DFT results

Crystal	Space group	Method	Average volume per atom [A^3/atom]	experimental value
NiSi2	Pnnm	r2SCAN+rVV10	13.4	NiSi2 (Fm-3m): volume = 13.17 Å³/atom (diffraction)
ordered Si0.5Sn0.5	Amm2	DFT (LDA)	25.8	-
TiCu2Pt	P4mm	DFT-PBEsol	13.4	-
1T-SiTe2	-	hybrid DFT (HSE06)	29.6	-